Calculated properties

According to r²SCAN, SrCa3Ti3VN8 (Pmm2) has a mean atomic volume of 13.5 A^3/atom.
According to r²SCAN, HfMgN₂ (I4₁/amd) has a compression modulus of 206 GPa.
At the r2SCAN+rVV10 level, BrIn₃Te₄ (Pna2₁) shows an E_form of -0.52 eV per atom.
At the r²SCAN level, zinc aluminum selenide (ZnAl₂Se₄) (I-4) shows an electronic contribution to the dielectric constant from r2SCAN of 5.64.
According to r²SCAN, the C₃Re₂ScW(01-12) surface (P3m1) has a surface energy per unit area of 2.70 J/m^2.
According to r²SCAN, AlFeSi₂ (Cmcm) has an E_form of -0.16 eV per atom.
At the r2SCAN+U level, Co₈Cu₃MgO₁₆ (C222) shows a compression modulus of 208 GPa.
According to r2SCAN+rVV10, PtTe₅TiY (P3) has an E_form of -0.87 eV per atom.
According to r²SCAN, Al₁₂Be₂Na₂Ni₇O₃₆Sc (Pm) has a mean atomic volume of 9.1 A^3/atom.
At the r2SCAN+rVV10 level, CCl₇Tc (P-1) shows an E_form of -0.70 eV per atom.
At the r²SCAN level, nickel mononitride (NiN) (F-43m) shows a mean atomic volume of 9.8 A^3/atom.
At the r²SCAN level, Ba₃Nb₂O₈ (C2/c) shows a mean atomic volume of 17.4 A^3/atom. As measured, Ba3Nb2O8 (R-3m) has a volume of 17.29 Å³/atom (diffraction).
At the r²SCAN level, BaI₈Na₆ (Fm-3m) shows a magnetic moment of 0.00 μB/atom.
At the r2SCAN+rVV10 level, MoNi₂S₅ (P3m1) shows an E_form of -0.62 eV per atom.
At the r²SCAN level, K5Ni4Fe2O16 (P-3m1) (remark: the magnetic order is undecided) shows a largest atomic magnetic moment of 1.27 μ_B, a saturation magnetization of 0.03 T and an unsigned degree of spin polarisation at E_F of 39 %.
At the r2SCAN+rVV10 level, Sb₄Ti₃ (I-43d) shows a ρ of 7.06 g cm⁻³, a cohesion energy of 3.96 eV per atom and a DOS at E_F of 0.433 per eV per atom.
At the r²SCAN level, AuGa₃O₆ (P2/m) shows a magnetic moment of 0.00 μB/atom.
According to r2SCAN+rVV10, P₂PtTi₃ (Pnma) has a mean atomic volume of 15.2 A^3/atom.
At the r²SCAN level, Cl₇TlYbZn (P-1) (remark: the magnetic order is undecided) shows a magnetic moment of 0.05 μB/atom.
According to diffusion Monte Carlo on cohesion (with LDA's fixed nodes, against r2SCAN), Mg3PN (Pm-3m) has a change in cohesive energy on going from DFT to diffusion QMC of -0.17 eV per atom.
According to r²SCAN, C₂GaPa₂ (I4/mmm) has a mean atomic volume of 16.4 A^3/atom.
According to r2SCAN+U, SrNiHf2O6 (Pm) has a theoretical energy band gap of 2.64 eV.
At the r2SCAN+U+rVV10 level, Al₂Cl₈MoO₄W (C2/m) shows an E_form of -1.78 eV per atom.
According to r2SCAN+rVV10, Ca₃IrO₅ (Pmma) has a mean atomic volume of 14.0 A^3/atom.